Computed values

ZrSnTe$_4$ [Cmc2$_1$], sheet, 2 layers
functional: HSE06+D3(BJ)
E$_{vac}$ − E$_{VBM}$: 4.84 eV

SnS [Cmc2$_1$], sheet, 2 layers
functional: r2SCAN meta-GGA
E$_{vac}$ − E$_{VBM}$: 4.87 eV
expt.: SnS (Pnma): ionisation energy 4.71 eV (single crystal, 300 K, XPS)

ZrS$_2$ [Fd$\bar{3}$m], (001) slab, 12.9 Å film
functional: r2SCAN meta-GGA
E$_{vac}$ − E$_{VBM}$: 6.10 eV
expt.: ZrS2 (P-3m1): ionisation energy 6.9 eV (single crystal, (001) face, photoemission threshold)

NaCa3Bi2H [Immm], (100) surface, 4.6 Å film
functional: HISS+SOC
E$_{vac}$ − E$_{VBM}$: 3.16 eV

RbLiRhF$_6$ [P312], (11$\bar{2}$0) slab, 7.9 Å film
functional: r2SCAN meta-GGA
E$_{vac}$ − E$_{VBM}$: 7.04 eV

Mg2SSe [Pmmn], (010) surface, 21.3 Å film
functional: DFT (PBEsol)
E$_{vac}$ − E$_{VBM}$: 4.99 eV

MgZnS2 [P3m1], (11-20) surface, 5.8 Å film
functional: HSE12
E$_{vac}$ − E$_{VBM}$: 7.11 eV

MgCuAs, (11-20) film, about 8 Å thick (on the ordered crystal's own axes), with Hg for the outermost Mg
functional: r2SCAN meta-GGA
E$_{vac}$ − E$_{VBM}$: 4.89 eV